{"compound": "Mg3Y3PtCu2", "space_group": "P-62m, No. 189", "method": "SevenNet-l3i5 (machine-learned potential)", "bulk modulus [GPa]": 67}
{"compound": "HfO2", "space_group": "Fm-3m, No. 225", "system": "keeping the NpO2 lattice", "method": "PET-OMat-S (machine-learned potential)", "bulk modulus [GPa]": 89, "measured": "unstrained HfO2 (PbCl2 type, Pnma): bulk modulus = 340 GPa"}
{"compound": "K2NiF4-type Ca2SiO4", "space_group": "I4/mmm, No. 139", "method": "rigid-ion Morse (force field)", "bulk modulus [GPa]": 176, "measured": "Ca2SiO4 (P21/c): bulk modulus = 103 GPa (powder)"}
{"compound": "L12 ZrIr3", "system": "under an applied pressure of 2 GPa", "method": "LDA", "bulk modulus [GPa]": 323}
{"compound": "In2RuAlO6", "space_group": "R-3", "method": "MACE-MPA-0 (machine-learned potential)", "bulk modulus [GPa]": 150}
{"compound": "Cu2ZnSiSe2Te2", "space_group": "C2", "method": "r²SCAN", "bulk modulus [GPa]": 63}
{"compound": "SmB5C", "space_group": "P4mm, No. 99", "method": "SevenNet-l3i5 (machine-learned potential)", "bulk modulus [GPa]": 165}
{"compound": "SnSi7C3Ge5", "space_group": "R3m, No. 160", "method": "PET-OMat-S (machine-learned potential)", "bulk modulus [GPa]": 88}
{"compound": "ScAgTe2", "space_group": "P3m1, No. 156", "method": "HSE", "bulk modulus [GPa]": 49}
{"compound": "CoAu7", "space_group": "Fm-3m", "method": "r²SCAN", "remark": "not the ground state", "bulk modulus [GPa]": 153}
{"compound": "Cr6CoAl", "space_group": "P4/mmm, No. 123", "method": "SevenNet-l3i5 (machine-learned potential)", "bulk modulus [GPa]": 185}
{"compound": "CoGe2", "space_group": "Cmce", "method": "r²SCAN", "bulk modulus [GPa]": 145}
{"compound": "MgHgGe2As4", "space_group": "I-4, No. 82", "method": "GAM", "bulk modulus [GPa]": 44}
{"compound": "B2 NiAl", "method": "EAM (force field)", "bulk modulus [GPa]": 100, "measured": "bulk modulus = 166 GPa"}
{"compound": "KBeP", "space_group": "P63/mmc, No. 194", "method": "MACE-MPA-0 (machine-learned potential)", "bulk modulus [GPa]": 51}
{"compound": "Hf3Mo4", "space_group": "I4/mmm, No. 139", "method": "PET-MAD-S 1.6 (machine-learned potential)", "bulk modulus [GPa]": 148}
{"compound": "Ag4Ba2SrCaBi4", "space_group": "C2/m, No. 12", "method": "SevenNet-0 (machine-learned potential)", "bulk modulus [GPa]": 33}
{"compound": "CdGeI4", "space_group": "C2/m, No. 12", "method": "BEEF-vdW", "bulk modulus [GPa]": 11}
{"compound": "Al3NO7", "space_group": "R3m, No. 160", "method": "MACE-MPA-0 (machine-learned potential)", "bulk modulus [GPa]": 115}
{"compound": "Mn7Sn", "space_group": "I4/mmm, No. 139", "method": "MACE-MPA-0 (machine-learned potential)", "remark": "not the ground state", "bulk modulus [GPa]": 116}
{"compound": "PbCl2-type CdF2", "method": "PET-MAD-S 1.6+D3(BJ) (machine-learned potential)", "bulk modulus [GPa]": 98, "measured": "CdF2 (Fm-3m): bulk modulus = 105.4 GPa (adiabatic)"}
{"compound": "Cs2NaCrF6", "space_group": "Fm-3m, No. 225", "method": "GGA-PBEsol", "bulk modulus [GPa]": 41}
{"compound": "MgTaCu4", "space_group": "F-43m, No. 216", "method": "PET-OMAD-S (machine-learned potential)", "bulk modulus [GPa]": 137}
{"compound": "MoTlF6", "space_group": "Fm-3m, No. 225", "method": "MACE-MPA-0 (machine-learned potential)", "bulk modulus [GPa]": 13}